compound; symmetry; case; measured; functional; result
Ag2FeGaS4; I-4; -; -; HSE06; calculated bandgap energy 1.91 eV
Zr2CI2; P-3m1; -; -; isotropic Eliashberg theory in PBEsol; isotropic Eliashberg Tc 0.0 K
CsHoZnTe3; Cmcm; -; -; PBEsol, harmonic; "ω_max (PBEsol phonons) 193 1/cm; PBEsol minimum phonon frequency ω_min (negative if imaginary, otherwise set to 0) 0 1/cm; lowest Γ-point optical phonon frequency (PBEsol, negative if imaginary) 24 1/cm; mean vibration frequency ⟨ω⟩ of cesium atoms with the PBEsol functional 50 1/cm; PBEsol rms displacement of Cs along one axis at 298 K 0.174 Å; PBEsol rms displacement of Cs along one axis at 0 K 0.0531 Å"
K2Na3TlO4; Pnnm; -; -; r²SCAN; cell volume per atom 16.9 Å3/atom
K2Sr(SO4)2; R-3m; -; density = 3.32 g/cm³ (kalistrontite, X-ray density from cell); r²SCAN; "density 3.32 g/cc; E_hull (compound itself excluded from the hull) -10 meV atom⁻¹; cohesive energy 4.70 eV/atom"
rutile-type ZrO2; -; -; ZrO2 (phase not stated): electronic permittivity = 4.8 (refractive index squared); r²SCAN; r2SCAN electronic dielectric constant 4.67
Ac2ThO4Te; P4/mmm; -; -; r²SCAN; electron effective mass m* 0.60 m0
ordered Tc3SnSb1.5As4.5; C2; -; -; r2SCAN+rVV10; "lowest optical phonon frequency at Γ 80 1/cm; frequency of the highest optical mode at the Γ point (LO–TO splitting included) 312 1/cm"
AgBiSbAs5P8; Pnma; -; -; LDA; net magnetization 0.00 Bohr magnetons per atom
PbSO3; R3m; -; PbSO3 (P21/m): volume = 14.77 Å³/atom (diffraction); r²SCAN; cell volume per atom 16.1 Å3/atom
Sc4S5; I4/m; -; -; r²SCAN; "lowest principal plasma energy 3.39 eV; solar absorptance of a flat surface 59 %; T_vis (daylight, 200 nm thick film) 20 %"
LiReO3; R3c; -; -; r²SCAN; cell volume per atom 10.0 Å3/atom
Na2AuAs; Cmcm; -; -; r2SCAN+rVV10; "density 6.01 g/cc; E_hull (compound itself excluded from the hull) -76 meV atom⁻¹; cohesive energy 2.84 eV/atom"
Bi2GeTe4; R-3m; -; density = 7.54 g/cm³ (hexagonal, experimental density); optB86b-vdW; "density 7.33 g/cc; E_hull (compound itself excluded from the hull) 5 meV atom⁻¹"
KLaCdAs2; Cmc21; -; -; r2SCAN+rVV10; net magnetization 0.00 Bohr magnetons per atom
Li6Cu4P5; I-4; -; -; PBEsol; formation energy per atom -0.36 eV/atom
NaEuCl4; P-1; -; -; r2SCAN+rVV10; formation energy per atom -2.28 eV/atom
BaPd2P2; I4/mmm; wavelength: 633, thickness: 10; -; PBEsol; "lowest principal plasma energy 3.35 eV; ωp,mid/ωp,max (principal values) 1; power reflection coefficient at 633 nm 46 %; quasi-static Q_LSPR (−ε1/ε2) at 633 nm 0.30; lightness index L* 66; a* 6"
LuHSe2; Cmc21; -; -; HSE06; calculated direct gap Eg^dir 2.89 eV
GaSbO4; P21212; -; -; r²SCAN; electron effective mass m* 0.25 m0
Tl2Pd3Se4; Fmmm; -; -; HSE06; calculated bandgap energy 0.66 eV
KLiO; P63/mmc; -; -; B3LYP; calculated bandgap energy 4.45 eV
HgInF4; P-1; -; -; HSE06; calculated bandgap energy 4.03 eV
Zr2RhIrBi2; P-4m2; -; -; r2SCAN+rVV10; formation energy per atom -0.81 eV/atom
Sc2S3; Immm; temperature: 300; -; Boltzmann equation in PET-OMAD (on a structure that the potential relaxed and DFT didn't); "mean phonon thermal conductivity κph at 300 K from the Peierls-Boltzmann equation with a learned interatomic potential 9.30 W m⁻¹ K⁻¹; largest principal value of the lattice thermal conductivity tensor at 300 K (machine learning interatomic potential, phonon BTE) 11.70 W m⁻¹ K⁻¹; lattice contribution to the thermal conductivity at 300 K, minimized over direction (Boltzmann equation, ML interatomic potential) 5.70 W m⁻¹ K⁻¹; κL,max/κL,min at 300 K (MLIP, BTE) 2.04; orientation-averaged phonon thermal conductivity at 300 K excluding phonon-isotope scattering (BTE with MLIP force constants) 9.40 W m⁻¹ K⁻¹; MLIP-BTE average phonon linewidth normalized by frequency at 300 K 1.5 %"
Na12MgTe3F8; I-43m; -; -; r²SCAN; "G 16 GPa; Young's modulus E 43 GPa"
double perovskite Cs2NaScCl6; Fm-3m; -; -; HSE06+D3; cell volume per atom 27.9 Å3/atom
Li2Sn2Te3; R-3m; -; -; r2SCAN+rVV10; calculated Kane energy at the minimum direct band gap 0.48 eV
ZrNiSiH; P-6m2; -; -; PBEsol; resistivity of a square wire of width 8 nm at 300 K 35.3 μΩ cm
ReTcB4; P-6m2; -; -; r²SCAN; calculated bandgap energy 0.00 eV
Lu3AlO6; R-3; -; -; r²SCAN; cell volume per atom 12.4 Å3/atom
LiAuSb; F-43m; -; -; r²SCAN; net magnetization 0.00 Bohr magnetons per atom